DFT results

crystal, symmetry, functional, result, experiment
C₂N₂S, "Fmm2, #42", r²SCAN+D4, volume per atom 20.0 Å3/atom, C2N2S (Pbca): volume = 18.88 Å³/atom (diffraction)
PX-phase PbTiO₃, -, r2SCAN, E_f -2.54 eV/atom, "PbTiO3 (P4mm): formation enthalpy = -1191 kJ/mol (single crystal, 298 K, Knudsen effusion mass spectrometry with DSC heat capacities)"
SrPtP, "P6₃/mmc, #194", r2SCAN, density 7.90 g/cm³; energy relative to the most stable decomposition products 18 meV per atom; cohesive energy of the solid 4.86 eV/atom; DOS at EF 0.49 per eV per atom, -
Ti2SeS5, Pm, HSE06, theoretical direct gap Eg^dir 1.09 eV; density 3.36 g/cm³; energy relative to the most stable decomposition products 28 meV per atom, -
Ru₂OsIr₃Zn₂, "P6̄m2, #187", PBE, G-modulus 132 GPa; Young's modulus E 339 GPa, -
AgF₂, "Cmce, #64", r2SCAN, theoretical band gap 0.73 eV, "AgF2 (alpha-AgF2, Pbca): band gap = 2.2 eV (ceramic, spectroscopic ellipsometry)"
Na₃SbO₄, "P2/c, #13", HSE06, theoretical band gap 4.21 eV, -
CdSbO₃, "R3, #146", r²SCAN+D4, magnetic moment 0.00 μB/atom, -
GdPdTl, "P6̄2m, #189", r2SCAN, theoretical band gap 0.00 eV, -
ordered BaHf₀.₅Zr₀.₅O₃, "Fm3̄m, #225", DD-r²SCANH with spin-orbit coupling, theoretical band gap 5.80 eV, -
Ag₂BaTe₂, "Pnma, #62", r2SCAN, density 6.65 g/cm³; energy relative to the most stable decomposition products -25 meV per atom; cohesive energy of the solid 3.39 eV/atom, -
BPO₄, "P2/c, #13", r2SCAN, theoretical band gap 8.01 eV, -